| crystal | symmetry | case | functional | remark | result | expt. |
|---|---|---|---|---|---|---|
| trirutile Ta2VO6 | - | Mo-for-Ta substitution, 1 in 8 | r2SCANh | not the ground state; doubtful: the moment doesn't fit the electron count, so bands are partly filled on this k-mesh | theoretical widest DOS gap near the Fermi level EF 0.438 eV; theoretical HOMO-LUMO gap 0.000 eV; net μ_spin per cell 8 μ_B; largest atomic spin magnetic moment 2.331 μ_B | - |
| Ta2NbRu | Fm-3m | neutral Ta vacancy defect, 32-atom cell, from the pure elements | HSE06 | doubtful: it includes the strain energy of another functional's geometry | formation energy 4.34 eV | - |
| Cs3BP2 | C2/c | - | r²SCAN | - | V/N 37.4 Å³/atom | volume = 36.78 Å³/atom (diffraction) |
| Sr2Zn3Ga5 | P-4m2 | neutral H interstitial, 30-atom cell, from the pure elements | PBEsol | - | formation energy -0.09 eV | - |
| ordered In0.75Al0.25P0.5As0.5 | Fmm2 | - | HSE06 | - | theoretical density 4.751 g/cm3; average nearest-neighbor distance 2.473 angstrom; lattice constant a 8.310 angstrom; unit cell dimension b 8.338 angstrom; lattice parameter c 11.77 angstrom; average nearest-neighbor distance around In (CN = 4) 2.593 angstrom | - |
| RbNaTlBi | R3m | - | MACE-MPA-0 (machine-learned potential) | - | Hill-averaged shear modulus GH 6.06 GPa; Hill-averaged Young's modulus 15.13 GPa; C11 24.53 GPa; C12 9.32 GPa; C13 3.47 GPa; C33 14.10 GPa | - |
| ordered Ga0.2Al0.8As0.6Sb0.4(100) surface | I-4m2 | 8.3 Å film | r²SCAN | - | electron affinity 4.05 eV | - |
| YScB4 | P6/mmm | Hf-for-Y substitution, 1 in 9 | r²SCAN | - | energy of substitution -0.91 eV | - |
| ordered PbZr0.5Ti0.5O3 | Cm | H-for-O substitution (next to 2 Zr), 1 in 18 | r2SCAN+rVV10 | doubtful: it includes the strain energy of another functional's geometry | energy of substitution 4.95 eV | - |
| LiTiSi2O6(001) surface | C2/c | 5.0 Å film | HSE06 | - | theoretical band-gap energy 2.19 eV | - |
| AlBN2 | P-4m2 | - | LAK | - | theoretical minimum vertical band gap 4.110 eV | - |
| Ni2B | Pnma | - | r²SCAN | - | lattice constant a 5.204 angstrom; unit cell dimension b 3.202 angstrom; lattice parameter c 6.240 angstrom; theoretical density 8.191 g/cm3; average nearest-neighbor distance 2.072 angstrom; minimum atomic pair distance r_min 2.023 angstrom | Ni2B (I4/mcm): density = 7.9 g/cm³ (298 K) |
| Hf2NiAl3 | P6_3/mmc | neutral Ni vacancy defect, 36-atom cell | r²SCAN | - | mean outward NN displacement Δr around the defect 0.004 angstrom; maximum displacement of a host atom from its unrelaxed position 0.044 angstrom | - |
| Ta2CN(11-20) surface | P-6m2 | 7.4 Å film | HSE06 | - | theoretical band-gap energy 0.00 eV | - |
| Zr3Ti2Zn | P4/mmm | - | PET-MAD-S 1.6 (machine-learned potential) | - | frequency of the lowest Γ-point optical mode (negative values denote imaginary frequencies) 85.34 cm^-1 | - |
| Fe2Co | P-3m1 | - | HSE06 | - | magnetic moment per atom 2.59 Bohr magnetons per atom | - |